First-principles data

Within r²SCAN, WYBaNaO6 in F-43m is found to have a density of 6.14 g/cm³, an energy above competing phases of 43 meV/atom and a cohesive energy of 6.15 eV/atom.
Within r²SCAN, ordered Ta0.75Nb0.25 in P4/mmm is found to have a volume of 18.0 Å³ per atom.
Within r²SCAN, the (121) surface of Sc3MoN4 in P2/c is found to have a surface energy of 1.47 J/m².
Within r2SCAN+rVV10, the (010) surface of Ba2ZnP2 in Ibam is found to have an ionization potential of 2.61 eV.
Within r²SCAN, Rh2PrGe2 in I4/mmm is found to have a shear modulus of 72 GPa and a Young's modulus of 182 GPa.
Within r2SCAN+rVV10, CaFe2O4-type strontium yttrate is found to have a shear modulus of 70 GPa and a Young's modulus of 176 GPa. In experiments on it, the shear modulus is 64 GPa (polycrystal, 99% dense, ultrasonic pulse-echo) and the Young's modulus is 162 GPa (polycrystal, 99% dense, ultrasonic pulse-echo).
Ba8HfTi7O24 in I4mm was studied in HSE, where its energy of formation equals -3.25 eV per atom.
Within r²SCAN, SnCdNa2S4 in Pmn2_1 is found to have an energy of the cheapest swap of two unlike atoms of 0.44 eV.
The (021) surface of CaGeO3 perovskite in Pnma was studied in r²SCAN, where its surface energy equals 1.28 J/m².
SnLa2I8 in C2/m was studied in HSE, where its theoretical band gap equals 2.42 eV.
Within r²SCAN, TiMgDy2O6 in P2_1/c is found to have a volume of 11.2 Å³ per atom.
HgCsSbSe3 in Cmc2_1 was studied in HSEsol, where its energy of formation equals -0.61 eV per atom.
Ga8SbP7 in F-43m (start: r²SCAN) was studied in GW (G0W0@r2SCAN), where its theoretical band gap equals 1.70 eV.
Ti2Co12P7 in P-6 was studied in r²SCAN, where its largest atomic moment equals 1.22 μB, its magnetisation equals 0.37 T, its size of the spin polarisation at Fermi level equals 35 % and its lead of parallel spins over the best other order equals 72 meV per magnetic atom.
Al2Fe8Si in C2/m was studied in GGA-PBEsol, where its volume equals 10.9 Å³ per atom.
Within r²SCAN, Ag2RbSbS4 in P3_221 is found to have a net moment of 0.00 μB per atom.
Within r2SCAN+rVV10, InBa3As3 in Pnma is found to have a net moment of 0.00 μB per atom.
Within r²SCAN, SmTaO4 in P2/c is found to have a shear modulus of 75 GPa and a Young's modulus of 196 GPa.
The (1 1 0) facet of D03-ordered triiron aluminide was studied in r²SCAN, where its adsorption energy of F by r2SCAN equals -1.277 eV.
Within vdW-DF-cx, MoTaTe4 in Pmn2_1 is found to have an energy of formation of -0.31 eV per atom.
scheelite-type barium molybdate(VI) in I4_1/a (carriers: electrons) was studied in PBEsol, with the gap widened to HSE06's, where its electronic permittivity with the gap widened to HSE06's equals 3.2 and its static permittivity with the gap widened to HSE06's equals 10.3.
CdTi4N3 in P63/mmc was studied in r²SCAN, where its phonon-limited resistivity at 300 K along the best direction in r2SCAN equals 40.78 μΩ cm, its ratio of the highest to the lowest resistivity by direction in r2SCAN equals 1.75, its phonon-limited resistivity at 77 K by Ziman's formula in r2SCAN equals 4.15 μΩ cm, its rise of the phonon-limited resistivity with temperature at 300 K in r2SCAN equals 0.428 % per K, its Drude lifetime of the electrons at 300 K in r2SCAN equals 10.5 fs and its plasma energy in r2SCAN equals 3.12 eV.
A neutral O vacancy defect (Vac_O) in GaNi2O4 in Fd-3m was studied in r²SCAN, where its change of the net moment by a vacancy equals 0.00 μB.
The (0 0 1) facet of LaCaGe2 in Amm2 was studied in RPBE (remark: on the La side of (001), next to Ge and La), where its barrier to splitting adsorbed N2 in RPBE equals 1.68 eV, its barrier to splitting gaseous N2 in RPBE equals 1.16 eV and its transition-state energy for splitting N2 in RPBE equals 1.163 eV.
Within r2SCAN+rVV10, VBi7Sb24Se48 in Cm (remark: the magnetic order is undecided) is found to have a largest atomic moment of 2.01 μB, a magnetisation of 0.01 T and a lead of parallel spins over the best other order of 0.0 meV per magnetic atom.
Within r2SCAN+rVV10, the (3 1 0) facet of Nb5Si2As in I4/mcm is found to have a surface energy of 2.55 J/m².
Within r²SCAN, Ti2TcCo in Fm-3m is found to have a volume of 13.9 Å³ per atom.
beta-strontium monoaluminate in P6_322 was studied in r²SCAN, where its volume equals 14.0 Å³ per atom. As measured, SrAl2O4 (P21) has a volume of 13.71 Å³/atom (diffraction).
Within GGA-PBEsol, Ti2NbBi in P4/mmm is found to have a bulk modulus of 128 GPa.
FeB2O4 in C2/c was studied in HSE, where its net moment equals 0.00 μB per atom.
The (1 1 1) facet of AgPdSc2 in Fm-3m was studied in r²SCAN, where its work function equals 3.25 eV.
Within r²SCAN, Zr5Sc2O13 in R3 is found to have a volume of 11.5 Å³ per atom.